Computed values

- NaCaP (#189): DFT-PBEsol (remark: doubtful) low-frequency dielectric constant 20.5
- NaGaO2 (#122), biaxially strained by -3% in the (100) plane, cell otherwise fixed: DFT-PBEsol low-frequency dielectric constant 6.9
- Cs3LaSc2S6 (#8): DFT-r2SCAN low-frequency dielectric constant 14.2
- cubic perovskite RbMgCl3, biaxially strained by +1% in the (110) plane, cell otherwise fixed: DFT-PBEsol low-frequency dielectric constant 10.2
- BaSrMo2O8 (#119): DFT-r2SCAN low-frequency dielectric constant 7.3 [experiment: BaSrMo2O8 (alloy, I41/a): static permittivity = 10.58 (95% dense, 295 K, dielectric measurement at 5 MHz)]
- Mg2CdZnS4 (#115): DFT-PBEsol low-frequency dielectric constant 8.0
- KNa2SbS2Se2 (#42): DFT-PBEsol low-frequency dielectric constant 10.0
- MgCaGe2P4 (#82): DFT-r2SCAN low-frequency dielectric constant 13.2
- Li2PtH6 (#225), +1.2% biaxial strain parallel to (001): DFT-r2SCAN low-frequency dielectric constant 13.1
- LaPbSbO6 (P312), at 5 GPa: BLYP low-frequency dielectric constant 15.5
- LiLu2TaO6 (#14): DFT-r2SCAN low-frequency dielectric constant 33.7
- Al2SeS (#31): DFT-PBEsol low-frequency dielectric constant 9.4
- RbKMgH4 (#107), under 5 GPa pressure: DFT-PBEsol low-frequency dielectric constant 6.6
- Na2AcLaSe4 (P2/m): DFT-r2SCAN low-frequency dielectric constant 13.8
- BeZn3Se4 (P-4m2): DFT-r2SCAN low-frequency dielectric constant 9.1
- LaAgCdAs2 (P3m1), on the lattice of LaAgCdP2: DFT-PBEsol (remark: doubtful) low-frequency dielectric constant 25.5